{"formula": "Ce3Co11B4", "sg": "P6/mmm", "xc": "r2SCAN", "average volume per atom [Å^3/atom]": 11.9, "measured": "volume = 12.15 Å³/atom (diffraction)"}
{"formula": "HfZr3O8", "sg": "I-42m", "xc": "G0W0@r²SCAN (with r²SCAN's spin-orbit coupling added)", "calculated direct bandgap Eg,dir (G0W0 with SOC) [eV]": 6.27, "calculated G₀W₀+SOC gap difference Eg(direct) − Eg(fundamental) [eV]": 0.05}